Within r2SCAN meta-GGA, Cd6SSe3Te2 in P3m1 is found to have a cell length a of 4.410 Å, a unit cell dimension c of 21.62 Å, a density ρ of 5.467 g cm⁻³ and a mean nearest-neighbour distance of 2.663 Å.

Within PET-OMat-S+D3(BJ) (machine-learned potential), Tl<sub>2</sub>Te<sub>5</sub> in #87 (under biaxial strain of -0.8% in the (110) plane) is found to have a volume per atom of 33.3 Å³ per atom.

Ti<sub>2</sub>SrBaO<sub>6</sub> in #25 (uniaxial strain ∥ [001]: +2.4%, transverse dimensions constant) was studied in r2SCAN meta-GGA, where its mean nearest-neighbour distance equals 2.067 Å, its minimum first-shell distance around O equals 1.864 Å and its longest O–X distance (X = first-shell neighbor) equals 2.171 Å.

In<sub>4</sub>ZnCdO<sub>8</sub> in #216 was studied in optB88-vdW, where its average electron effective mass equals 0.15 m_e.

Within GGA-PBE, Ti<sub>3</sub>Si<sub>3</sub>N<sub>8</sub> in #146 is found to have a hole eff. mass (directional harmonic avg.) of 1.603 m_e.

Within r2SCAN meta-GGA, In<sub>6</sub>Au<sub>4</sub>Rb in #187 is found to have a formation energy from the elements of -0.33 eV per atom.

Within GGA-PBEsol, MoAl2 in I41/amd (+2% biaxial strain in the (001) plane, other dimensions held) is found to have an electronic DOS in a window of about ±0.4 eV centered on the Fermi energy of 0.822 states/eV per atom.

Within PW91, SnTiCaSrO<sub>6</sub> in #47 (remark: doubtful) is found to have a hole eff. mass (directional harmonic avg.) of 1.148 m_e.

Experimentally, unstrained Pt2Si (I4/mmm) has a volume of 15.49 Å³/atom (diffraction). Within PET-OMat-S (machine-learned potential), hexagonal Pt<sub>2</sub>Si (+3.6% [0001] uniaxial strain) is found to have a volume per atom of 15.1 Å³ per atom.

antifluorite Be<sub>2</sub>C (-1.5% [110] uniaxial strain) was studied in PW91, where its theoretical direct band gap equals 3.929 eV.

Within GGA-PBE, Ge<sub>3</sub>SiO<sub>8</sub> in #5 is found to have a hole eff. mass (directional harmonic avg.) of 2.946 m_e.

Within SevenNet-l3i5 (machine-learned potential), Zr<sub>2</sub>Ba<sub>2</sub>SSe<sub>5</sub> in #38 (remark: without LO-TO splitting) is found to have an ω<sub>max</sub>(Γ) of 332 1/cm.

In the lab, NaCl (Fm-3m) shows a bulk modulus of 26.6 GPa (4.2 K). Within MACE-MPA-0 (machine-learned potential), NaCl is found to have a bulk modulus of 21 GPa.

Within GGA-PBEsol, V<sub>3</sub>HfN<sub>4</sub> in #221 is found to have an electronic DOS in a window of about ±0.2 eV centered on the Fermi energy of 0.817 states/eV per atom, a G<sub>VRH</sub> of 179.9 GPa, a Young's modulus (Voigt–Reuss–Hill average) of 452.8 GPa, a single-crystal elastic constant C11 of 670.5 GPa, a single-crystal elastic constant C12 of 134.1 GPa and a single-crystal elastic constant C44 of 136.9 GPa.

A two-dimensional crystal of TiZrSe<sub>4</sub> was studied in r2SCAN meta-GGA (remark: without LO-TO splitting), where its ω<sub>max</sub>(Γ) equals 286 1/cm.

Within optB88-vdW, ZrSSe in #187 is found to have a volume per atom of 24.3 Å³ per atom.

Within GGA-PBE, Al2PN in R3m (remark: without LO-TO splitting) is found to have an ω<sub>max</sub>(Γ) of 630 1/cm.

Within WC, Ni<sub>6</sub>CoPt in #123 is found to have an electronic DOS in a window of about ±0.2 eV centered on the Fermi energy of 1.439 states/eV per atom, a spin polarization near the Fermi level of -70.53 % and a maximum spin magnetic moment on a single atom of 1.799 μB.

Sc<sub>3</sub>LiNa<sub>2</sub>S<sub>6</sub> in #10 (at 20 gigapascals) was studied in RPBE, where its volume per atom equals 15.7 Å³ per atom.

Within GGA-PBEsol, Ti<sub>2</sub>Zr<sub>2</sub>HfN<sub>5</sub> in #166 is found to have an electronic DOS in a window of about ±0.2 eV centered on the Fermi energy of 0.354 states/eV per atom.

Within DFT-LDA, Cu3Au-type Nb<sub>3</sub>Si is found to have an electronic DOS in a window of about ±0.2 eV centered on the Fermi energy of 1.003 states/eV per atom and a mean carrier speed at the Fermi energy of 3.451 10⁵ m/s.

Within DFT-LDA, Co4VZrSi4 in C2/m is found to have an electronic DOS in a window of about ±0.2 eV centered on the Fermi energy of 0.615 states/eV per atom and a maximum spin magnetic moment on a single atom of 0.000 μB.

In experiments on Co (Fm-3m), the bulk modulus is 187 GPa (fcc). Co in #225 was studied in r2SCAN meta-GGA, where its bulk modulus equals 217 GPa.

Within PET-MAD-S 1.6 (machine-learned potential), Sn<sub>4</sub>PbSe<sub>5</sub> in #139 (under biaxial strain of -1.6% in the (001) plane) is found to have an elastic strain energy of 6.078 meV per atom and a ⟨σ<sub>∥</sub>⟩ (tension positive) of -2.288 GPa.

Ga<sub>4</sub>TeSe<sub>3</sub> in #156 was studied in PBE+D3(BJ) (remark: without LO-TO splitting), where its ω<sub>max</sub>(Γ) equals 302 1/cm.

Within GGA-PBE, Pb<sub>2</sub>Ag<sub>2</sub>Au in #64 (remark: doubtful) is found to have an electronic DOS in a window of about ±0.2 eV centered on the Fermi energy of 0.330 states/eV per atom.

Hf<sub>4</sub>PbSrBa<sub>2</sub>O<sub>12</sub> in #139 (-2.4% [100] uniaxial strain) was studied in r2SCAN meta-GGA, where its unit cell dimension c equals 16.61 Å, its density ρ equals 8.743 g cm⁻³, its mean nearest-neighbour distance equals 2.218 Å, its minimum first-shell distance around Ba equals 2.856 Å, its longest Ba–X distance (X = first-shell neighbor) equals 2.953 Å and its average transverse strain equals 0.655 %.

Within WC, ZnCd<sub>2</sub>MgSe<sub>4</sub> in #82 (under biaxial strain of -1.2% in the (001) plane) is found to have an average electron effective mass of 0.10 m_e.

Within GGA-PBEsol, orthorhombic SnGeTi2O8 in Pmmm, no. 47 (uniaxially strained by -0.8% along [001]) is found to have a longest Ge–X distance (X = first-shell neighbor) of 1.969 Å and an average transverse strain of 0.085 %.

As measured, Si0.5Ge0.5 (diamond-type random alloy, Fd-3m) has a highest zone-centre phonon of 490 cm⁻¹ (film, 300 K, Raman scattering). SiGe in Ama2 (+2% uniaxial strain along [010]) was studied in Tersoff (force field) (remark: without LO-TO splitting), where its ω<sub>max</sub>(Γ) equals 491 1/cm.

Within GGA-PBEsol, B2 AlNi in #221 (constrained to the IrAl lattice) is found to have a magnetization M of 0.00 μB per atom.

NbMo3N4 in P-6m2 was studied in PET-OMat-S (machine-learned potential) (remark: without LO-TO splitting), where its ω<sub>max</sub>(Γ) equals 621 1/cm.